DFT results

* Ta4ZnGaC2 (P-6m2), (11-20) face, 4.6 Å film: r²SCAN E_surf 2.7 J/m^2
* GaAl3Sb2As2 (Amm2): LC-ωPBE K0 78 GPa
* Pb2SnSeTe2 (P3m1): HSE ΔHf -0.4 eV/atom
* TiS (P-6m2): r²SCAN lattice parameter a 3.267 Å, unit-cell parameter c 3.216 Å, mass density 4.465 g cm⁻³, mean distance to the closest neighbouring atom 2.478 Å, mean interatomic distance between titanium and its 6 nearest neighbouring atoms 2.478 Å [expt.: a = 3.287, c = 3.21 Å (powder); TiS (P63/mmc): density = 4.46 g/cm³]